hafnium metal (space group R3̄m, No. 166) was studied in r²SCAN, where its bulk elastic modulus equals 110 GPa. In experiments on Hf (P63/mmc), the bulk modulus is 111 GPa (298 K, compressibility).
CsLuW₂O₈ (space group P2/c, No. 13) was studied in r²SCAN, where its bulk elastic modulus equals 45 GPa.
ZnMnSe₂ (space group R3m, No. 160) was studied in r²SCAN, where its bulk elastic modulus equals 58 GPa. When Zn0.5Mn0.5Se (alloy) is measured, the bulk modulus is 55 GPa (ultrasonic).
BaCdS₂ (space group Pnma, No. 62) was studied in r2SCAN+rVV10, where its bulk elastic modulus equals 47 GPa.
LaY₄Al₅ (space group P4/mmm, No. 123) was studied in r²SCAN, where its bulk elastic modulus equals 62 GPa.
ε-Cu3Sb (space group Pmmn) was studied in r²SCAN, where its bulk elastic modulus equals 97 GPa.
Within r²SCAN, Sc2Ir5GaSi2 (space group P4/mbm) is found to have a bulk elastic modulus of 222 GPa.
Within r²SCAN, thorium titanate (space group C2/c, No. 15) is found to have a bulk elastic modulus of 175 GPa.
Within r²SCAN, Sc₂AuZn₃ (space group Pmm2, No. 25) is found to have a bulk elastic modulus of 95 GPa.
SrGaN (space group P4/nmm, No. 129) was studied in r²SCAN, where its bulk elastic modulus equals 64 GPa.
barium yttrium tantalate (space group Fm3̄m, No. 225) was studied in r²SCAN, where its bulk elastic modulus equals 151 GPa. As measured, Ba2YTaO6 (Fm-3m) has a bulk modulus of 157 GPa (powder, synchrotron X-ray diffraction in a diamond anvil cell).
Within r²SCAN, LaRhGa₂Si (space group Imm2, No. 44) is found to have a bulk elastic modulus of 109 GPa.
HgZn₂O₃ (space group Fdd2, No. 43) was studied in r²SCAN, where its bulk elastic modulus equals 127 GPa.
Within r²SCAN, Ca₂IrPdP₂ (space group Pmc2₁, No. 26) is found to have a bulk elastic modulus of 96 GPa.
YIr₂GeSi (space group P4/nmm, No. 129) was studied in r²SCAN, where its bulk elastic modulus equals 186 GPa.
Within r²SCAN, MoZnAl₂ (space group I4̄m2, No. 119) is found to have a bulk elastic modulus of 152 GPa.
Within r²SCAN, CuNiSeS (space group R3m, No. 160) is found to have a bulk elastic modulus of 77 GPa.
LaPt₅ (space group P6/mmm, No. 191) was studied in r²SCAN, where its bulk elastic modulus equals 195 GPa.
Sc₂RhZn (space group Pmma, No. 51) was studied in r²SCAN, where its bulk elastic modulus equals 108 GPa.
Within r²SCAN, Sc₄Ru₃Si (space group P4/mmm, No. 123) is found to have a bulk elastic modulus of 137 GPa.
Within r²SCAN, RhSbSe (space group Pca2₁, No. 29) is found to have a bulk elastic modulus of 123 GPa.
VCoRuAl (space group F4̄3m, No. 216) was studied in r²SCAN, where its bulk elastic modulus equals 219 GPa.
LaPt₂AuSi (space group P4/nmm, No. 129) was studied in r²SCAN, where its bulk elastic modulus equals 139 GPa.
Within r²SCAN, Pd₃Zn (space group I4/mmm, No. 139) is found to have a bulk elastic modulus of 170 GPa.